{"formula": "BaHTeI", "sg": "No. 186", "xc": "DFT-PBEsol", "lowest optical-branch frequency at the BZ center (negative for an imaginary mode) [cm-1]": 28.79, "average high-frequency dielectric constant": 4.431, "static refractive index n(0) averaged over directions": 2.105, "Δn (ne − no)": -0.069}
{"formula": "CrZr2HfC4", "sg": "No. 1", "case": "P1 ordered phase", "xc": "DFT-HSE06", "net magnetic moment μ [μB per atom]": 0.27}
{"formula": "Hf3B2", "sg": "P4/mbm", "case": "on the lattice of Ta3B2", "xc": "OFR2", "computed VBM–CBM gap [eV]": 0.00}
{"formula": "rutile NbO2", "xc": "LDA (VWN)", "remark": "doubtful: it includes the strain energy of another functional's geometry", "relative total energy (I41/a phase taken as zero) [meV/atom]": 16.51}
{"formula": "UAsSb", "sg": "P4/nmm", "xc": "mBEEF", "remark": "doubtful: it includes the strain energy of another functional's geometry", "E_f [eV/atom]": -0.38}
{"formula": "Cs2KSnOF5", "sg": "I4mm", "xc": "DFT-r2SCAN", "volume per atom [A^3/atom]": 19.6}
{"formula": "Ga4Al2N5P", "sg": "Cm", "case": "at 4 GPa", "xc": "DFT-HSE06", "computed direct gap Eg,dir [eV]": 1.136, "median energy of optical excitations [eV]": 7.952}
{"formula": "PbHgMg4Se4Te2", "sg": "No. 8", "case": "biaxially strained by -3% in the (010) plane", "xc": "rSCAN", "computed VBM–CBM gap [eV]": 1.35}
{"formula": "HfTi3MoC5", "sg": "R3m", "xc": "PET-OMat-S (machine-learned potential)", "remark": "without LO-TO splitting", "top zone-centre optical mode [cm-1]": 706}
{"formula": "Ga2Co2Se5", "sg": "No. 164", "case": "external pressure of 4.5 GPa", "xc": "v2-sregTM", "spin polarisation of the electronic states near the Fermi level [%]": 99.75, "largest local spin magnetic moment μ_spin [Bohr magnetons]": 1.095}
{"formula": "BiCo2O6", "sg": "No. 162", "xc": "optB86b-vdW+SOC", "electronic density of states near the Fermi level (within about 0.2 eV) [states/eV per atom]": 0.627, "largest local spin magnetic moment μ_spin [Bohr magnetons]": 0.458, "maximum on-site orbital magnetic moment (absolute value) [Bohr magnetons]": 0.025}
{"formula": "TiSc2O5", "sg": "No. 63", "case": "biaxially strained by +2.4% in the (001) plane", "xc": "DFT-r2SCAN", "longest Sc bond length in the first coordination shell [Å]": 2.232, "out-of-plane strain normal to (001) [%]": -1.463}
{"formula": "C22H8S6", "sg": "P-1", "case": "at 1 GPa", "xc": "EV93", "remark": "doubtful", "electron effective mass [m₀]": 8.74}
{"formula": "K4Cu2AsSb", "sg": "Amm2", "xc": "rev-vdW-DF2", "orientationally averaged effective hole mass (harmonic average) [m₀]": 1.472}
{"formula": "C12H10Cl2ZnN2O4", "sg": "No. 2", "case": "+3% [100] uniaxial strain", "xc": "DD-PBE0", "computed direct gap Eg,dir [eV]": 5.614}
{"formula": "MoCaO4", "sg": "No. 125", "xc": "DFT-PBEsol", "volume per atom [A^3/atom]": 12.6, "experiment": "MoCaO4 (I41/a): volume = 12.99 Å³/atom (298 K, diffraction)"}